Simulation summary

formula & space group & case & method & remark & result & experimental value \\
\hline
InGa3Te3S & P3m1 & neutral Te vacancy (site 2 of 3), 32-atom cell & r²SCAN+D3(BJ) & - & calculated widest gap near the Fermi level 0.355 eV; calculated gap between filled and empty levels 0.355 eV & - \\
RaHN & I4mm & neutral N vacancy, 24-atom cell & OFR2 & - & calculated widest gap near the Fermi level 1.202 eV; calculated gap between filled and empty levels 0.000 eV & - \\
Cs$_{2}$K$_{2}$HgAs$_{2}$ & R$\bar{3}$m & - & MS-B86bl & - & calculated widest gap near the Fermi level 1.149 eV; calculated gap between filled and empty levels 1.149 eV & - \\
PbSnO3 & R-3 & - & HSE06 hybrid DFT & - & calculated widest gap near the Fermi level 4.304 eV; calculated gap between filled and empty levels 4.304 eV & PbSnO3 (Fd-3m): band gap = 2.8 eV (powder, UV-vis diffuse reflectance) \\
MgSeO$_{3}$ & Pnma & - & GW (G0W0@r²SCAN) & - & calculated widest gap near the Fermi level 6.303 eV; calculated gap between filled and empty levels 6.303 eV & - \\
Cd$_{5}$Hg$_{3}$Se$_{2}$Te$_{6}$ & Pmm2 & - & HSE12 & - & calculated widest gap near the Fermi level 0.927 eV; calculated gap between filled and empty levels 0.927 eV & - \\
zinc-blende GaSb & - & substitutional Cl on the Sb site, 1 in 16 & B3PW91 & - & calculated widest gap near the Fermi level 0.228 eV; calculated gap between filled and empty levels 0.000 eV & undoped GaSb (zincblende, F-43m): band gap = 0.75 eV (300 K) \\
HfSe$_{3}$ & - & substitutional I on the Se site (3-fold site) in a sheet, 1 in 48 & r²SCAN+D3(BJ)-ATM & - & calculated widest gap near the Fermi level 0.425 eV; calculated gap between filled and empty levels 0.000 eV & - \\
Sc$_{2}$GaAlN$_{4}$ & Pm & substitutional B on the Ga site, 1 in 4 & HSE06 hybrid DFT & - & calculated widest gap near the Fermi level 3.511 eV; calculated gap between filled and empty levels 3.511 eV & - \\
Mg3Cd4S4Se3 & P1 & P substituting for S (next to 1 Cd and 3 Mg), 1 in 8 & r2SCAN meta-GGA & - & calculated widest gap near the Fermi level 1.244 eV; calculated gap between filled and empty levels 0.501 eV & - \\
beta-GaSe & P6$_{3}$/mmc & substitutional Be on the Ga site, 1 in 16 & DD-r²SCANH & - & calculated widest gap near the Fermi level 1.385 eV; calculated gap between filled and empty levels 0.000 eV & undoped GaSe (P63/mmc): band gap = 2.0 eV \\
Ga$_{2}$Al$_{2}$BAs$_{5}$ & R3m & neutral B on the Ga site (site 1 of 2), 40-atom cell & r²SCANh & - & calculated widest gap near the Fermi level 0.895 eV; calculated gap between filled and empty levels 0.895 eV & - \\
H6Cu3ZnO6Cl2 & P-3m1 & - & HISS & - & calculated widest gap near the Fermi level 4.914 eV; calculated gap between filled and empty levels 4.914 eV; largest spin moment on one atom 0.797 μB & - \\
Ca$_{3}$Lu$_{4}$O$_{9}$ & R3 & substitutional S on the O site (site 3 of 3), 3.7% S & DD-RSH-CAM+SOC & - & calculated widest gap near the Fermi level 6.061 eV; calculated gap between filled and empty levels 6.061 eV & - \\
Ag$_{2}$CO$_{3}$ & P2$_{1}$/m & substitutional Se on the C site, 1 in 6 & BEEF-vdW & - & calculated widest gap near the Fermi level 0.829 eV; calculated gap between filled and empty levels 0.829 eV & undoped Ag2CO3 (monoclinic, P21/m): band gap = 2.36 eV (powder, UV-vis diffuse reflectance) \\
ScAlN$_{2}$ & P2/m & neutral Sc vacancy (site 2 of 3), 32-atom cell & r²SCAN-L & doubtful: the moment doesn't fit the electron count, so bands are partly filled on this k-mesh & calculated widest gap near the Fermi level 1.237 eV; calculated gap between filled and empty levels 0.000 eV & - \\